C<sub>18</sub>H<sub>6</sub>Ag<sub>2</sub>N<sub>14</sub> in P2<sub>1</sub>/c; HSE06 hybrid DFT; calculated direct band gap 1.91 eV; calculated fundamental gap including spin–orbit effects 1.89 eV
FePO4 in I-4; HSE06 hybrid DFT; calculated direct band gap 4.52 eV
BaSrZnP2 in Cmc21; HSE06 hybrid DFT; calculated direct band gap 1.49 eV; calculated fundamental gap including spin–orbit effects 1.27 eV
CuZnP<sub>2</sub>O<sub>7</sub> in P-1; HSE06 hybrid DFT; calculated direct band gap 4.43 eV
Na<sub>3</sub>Ni<sub>3</sub>IO<sub>8</sub> in R-3m; HSE06 hybrid DFT; calculated direct band gap 2.45 eV; calculated fundamental gap including spin–orbit effects 2.44 eV
MgCoO3 in P-1; HSE06 hybrid DFT; calculated direct band gap 2.82 eV
2H-MoSe<sub>2</sub>; GW (G₀W₀@r2SCAN); calculated direct band gap 1.76 eV; quasiparticle residue at the top of the valence band 0.74; quasi-particle pole strength at the conduction band bottom 0.75; calculated fundamental gap including spin–orbit effects 1.27 eV; calculated min. direct gap (incl. SOC) 1.71 eV [measured: smallest direct gap = 1.54 eV (spectroscopic ellipsometry), band gap = 1.1 eV (2H, bulk, indirect)]
Ag<sub>2</sub>HgGeTe<sub>3</sub>S in Cm; HSE06 hybrid DFT; calculated direct band gap 0.75 eV; calculated fundamental gap including spin–orbit effects 0.60 eV; calculated min. direct gap (incl. SOC) 0.60 eV
In2TiO5 in Pnma; HSE06 hybrid DFT; calculated direct band gap 3.72 eV; calculated fundamental gap including spin–orbit effects 3.69 eV
K4Cm2(CO3)3F4 in C2; r2SCAN meta-GGA; calculated direct band gap 4.35 eV
Ga<sub>2</sub>TiF<sub>8</sub> in C2/m; HSE06 hybrid DFT; calculated direct band gap 3.18 eV; calculated fundamental gap including spin–orbit effects 3.18 eV
Yb2O2Se in P-3m1; HSE06 hybrid DFT; calculated direct band gap 1.59 eV
CeVBr6 in C2/m; HSE06 hybrid DFT; calculated direct band gap 1.61 eV
C10H12N2O11S2U in P-1; HSE06 hybrid DFT; calculated direct band gap 4.14 eV; calculated fundamental gap including spin–orbit effects 3.91 eV; calculated min. direct gap (incl. SOC) 3.91 eV
NaCaF<sub>3</sub> in Pnma; HSE06 hybrid DFT; calculated direct band gap 8.75 eV; calculated fundamental gap including spin–orbit effects 8.75 eV
KYGeSe<sub>4</sub> in P2<sub>1</sub>; HSE06 hybrid DFT; calculated direct band gap 2.59 eV; calculated fundamental gap including spin–orbit effects 2.51 eV
Rb<sub>2</sub>VIBr<sub>5</sub> in Imm2; HSE06 hybrid DFT; calculated direct band gap 1.25 eV
CaGa2Sb2O7 in R32; HSE06 hybrid DFT; calculated direct band gap 4.52 eV; calculated fundamental gap including spin–orbit effects 4.25 eV; calculated min. direct gap (incl. SOC) 4.51 eV
CrO<sub>3</sub> in Amm2; HSE06 hybrid DFT; calculated direct band gap 3.47 eV; calculated fundamental gap including spin–orbit effects 2.81 eV [measured: CrO3 (Ama2): optical gap = 2.0 eV; CrO3 (phase not stated): optical gap = 2.0 eV (crystalline phase)]
InTe in P6<sub>3</sub>/mmc; HSE06 hybrid DFT; calculated direct band gap 1.09 eV; calculated fundamental gap including spin–orbit effects 0.89 eV; calculated min. direct gap (incl. SOC) 0.97 eV [measured: InTe (P63/mmc): band gap = 2.1 eV (film, 1 layer, scanning tunnelling spectroscopy)]
Cs<sub>2</sub>CaYbSb<sub>2</sub> in P-4m2; r2SCAN+rVV10; calculated direct band gap 0.24 eV; calculated fundamental gap including spin–orbit effects 0.00 eV
KZnSb in P-6m2; r2SCAN+rVV10; calculated direct band gap 1.05 eV; calculated fundamental gap including spin–orbit effects 0.69 eV
BaNd2MnS5 in I4/mcm; HSE06 hybrid DFT (remark: 4f levels left out); calculated direct band gap 2.09 eV
Rb2GaTiCl6 in C2/m; HSE06 hybrid DFT; calculated direct band gap 2.79 eV